Computed values

Task: estimate the PBEsol result for monoclinic Au3Ag2Sn [C2/m] (-1.2% biaxial strain in the (001) plane).
Answer: N(E) within ~0.2 eV of E_F 0.215 states/eV per atom and average in-plane stress (tensile positive) -3.065 GPa

Task: estimate the LAK result for D03 triiron aluminide (at 12 GPa).
Answer: N(E) within ~0.2 eV of E_F 0.823 states/eV per atom, average Fermi velocity 3.440 10⁵ m/s, spin polarisation of the electronic states near the Fermi level -61.40 % and maximum site-projected spin moment 2.500 Bohr magnetons
Measurements on Fe3Al (Fm-3m) at ambient pressure find an ordered moment of 2.2 μB (for Fe, Fe site with eight Fe neighbours).

Q: What does LDA give for tetragonal Fe2Co3Au3 [P4mm]?
A: The N(E) within ~0.2 eV of E_F is 0.801 states/eV per atom, the spin polarisation of the electronic states near the Fermi level is -58.84 % and the maximum site-projected spin moment is 2.830 Bohr magnetons.

Task: estimate the PBEsol result for trigonal Li2AgHF2 [P-3m1] (-1.5% biaxial strain in the (0001) plane) (remark: doubtful).
Answer: N(E) within ~0.2 eV of E_F 0.083 states/eV per atom

Q: What does AM05 give for cubic niobium(IV) carbide [Fm-3m] (on the lattice of VC)?
A: The N(E) within ~0.2 eV of E_F is 0.291 states/eV per atom and the average Fermi velocity is 9.512 10⁵ m/s.

Task: estimate the revPBE+D3(BJ) result for GaAlB2N4 [P3m1] (at 4 GPa).
Answer: N(E) within ~0.2 eV of E_F 0.362 states/eV per atom

Task: estimate the PBEsol result for tetragonal Li2InSb [P4/mmm] (+2.4% biaxial strain in the (001) plane).
Answer: N(E) within ~0.2 eV of E_F 0.307 states/eV per atom

Task: estimate the r2SCAN result for rhombohedral Zr5C2N3 [R-3m].
Answer: N(E) within ~0.2 eV of E_F 0.239 states/eV per atom

Q: What does revTPSS give for Sr2Fe2OS2F2 [I4/mmm] (+2% uniaxial strain along [100])?
A: The N(E) within ~0.2 eV of E_F is 0.315 states/eV per atom, the spin polarisation of the electronic states near the Fermi level is -59.64 % and the maximum site-projected spin moment is 3.480 Bohr magnetons.
Experiment gives Sr2Fe2OS2F2 (I4/mmm) an ordered moment of 3.3 μB (for Fe, give or take 0.1, taking the structure to be a non-collinear two-k one, at 12 to 20 K, by neutron diffraction, on a powder).

Q: What does LDA+SOC give for cubic perovskite barium iridium trioxide?
A: The N(E) within ~0.2 eV of E_F is 0.644 states/eV per atom.

Task: estimate the PBE result for tetragonal YPt2InSb [P4/nmm].
Answer: N(E) within ~0.2 eV of E_F 0.610 states/eV per atom

Task: estimate the PBE result for PbCdSe2 [P4/mmm] (at 1.5 GPa).
Answer: N(E) within ~0.2 eV of E_F 0.167 states/eV per atom and average Fermi velocity 6.186 10⁵ m/s

Task: estimate the LDA result for hexagonal WReS4 [P-6m2].
Answer: N(E) within ~0.2 eV of E_F 0.609 states/eV per atom

Q: What does rev-vdW-DF2 give for trigonal HfTiSe2Te2 [P3m1] (remark: doubtful)?
A: The N(E) within ~0.2 eV of E_F is 0.279 states/eV per atom.

Q: What does PBE give for tetragonal Sr2RuNbO6 [I4/m]?
A: The N(E) within ~0.2 eV of E_F is 0.338 states/eV per atom, the spin polarisation of the electronic states near the Fermi level is -85.89 % and the maximum site-projected spin moment is 0.767 Bohr magnetons.

Task: estimate the r2SCAN result for monoclinic AuCu3Sn4 [P2/m] (+1.5% biaxial strain in the (001) plane).
Answer: N(E) within ~0.2 eV of E_F 0.311 states/eV per atom

Task: estimate the r2SCAN result for fluorite-type Al2Cu [Fm-3m].
Answer: N(E) within ~0.2 eV of E_F 0.273 states/eV per atom and average Fermi velocity 11.86 10⁵ m/s

Task: estimate the PBEsol result for hcp Ni [P63/mmc].
Answer: N(E) within ~0.2 eV of E_F 1.987 states/eV per atom, spin polarisation of the electronic states near the Fermi level -82.92 % and maximum site-projected spin moment 0.643 Bohr magnetons
In experiments on Ni (fcc, Fm-3m), the ordered moment is 0.6 μB (for Ni, 0 K, neutron diffraction).

Task: estimate the PBEsol result for monoclinic HfZr3TiN5 [Cm] (+2.4% uniaxial strain along [001], other dimensions held).
Answer: N(E) within ~0.2 eV of E_F 0.371 states/eV per atom, energy difference ΔE with respect to the unstrained lattice 8.507 meV/atom and tension-positive uniaxial stress 10.10 GPa

Q: What does PBE give for cubic Fe3PdN [Pm-3m] (+1.2% biaxial strain in the (001) plane)?
A: The N(E) within ~0.2 eV of E_F is 0.847 states/eV per atom, the spin polarisation of the electronic states near the Fermi level is -70.13 %, the maximum site-projected spin moment is 2.666 Bohr magnetons, the energy difference ΔE with respect to the unstrained lattice is 3.393 meV/atom and the average in-plane stress (tensile positive) is 3.852 GPa.

Task: estimate the PBE result for Ir6Pt [R-3m].
Answer: N(E) within ~0.2 eV of E_F 1.091 states/eV per atom

Q: What does PBE give for Ni3Sn2Sb2 [C2/m] (+1.5% uniaxial strain along [001])?
A: The N(E) within ~0.2 eV of E_F is 0.401 states/eV per atom.

Task: estimate the SCAN result for KFe2Sb2 [I4/mmm] (remark: doubtful).
Answer: N(E) within ~0.2 eV of E_F 0.405 states/eV per atom

Q: What does r2SCAN give for orthorhombic ZrTa2TiSi4 [Pmm2] (remark: doubtful: the k-mesh, or the interpolation on it, may be too coarse)?
A: The N(E) within ~0.2 eV of E_F is 0.409 states/eV per atom.